Te4O9 (R-3): theory against experiment

Lattice constant c. Calculations give 14.46 Å with r2SCAN+rVV10, 14.39 Å with rev-vdW-DF2 and 14.49 Å with r2SCAN+D3(BJ). Experiment gives 14.486 Å (single crystal, X-ray diffraction).

Lattice constant a. Calculations give 9.314 Å with r2SCAN+D3(BJ), 9.314 Å with r2SCAN+rVV10 and 9.401 Å with rev-vdW-DF2. Experiment gives 9.32 Å (single crystal, X-ray diffraction).

Volume. Calculations give 14.54 Å³/atom with r2SCAN meta-GGA, 14.07 Å³/atom with r2SCAN+D3(BJ), 13.75 Å³/atom with HSE06+D3, 14.51 Å³/atom with rVV10, 13.97 Å³/atom with r2SCAN+rVV10, 14.39 Å³/atom with MACE-MPA-0+D3(BJ) (machine-learned potential) and 14.12 Å³/atom with r2SCAN+D4. In the lab it is 13.97 Å³/atom (diffraction).

Density. Calculations give 5.98 g/cm³ with r2SCAN+rVV10, 6.08 g/cm³ with HSE06+D3, 5.94 g/cm³ with r2SCAN+D3(BJ), 5.75 g/cm³ with r2SCAN meta-GGA and 5.92 g/cm³ with r2SCAN+D4. Experiment gives 5.9 g/cm³ (single crystal).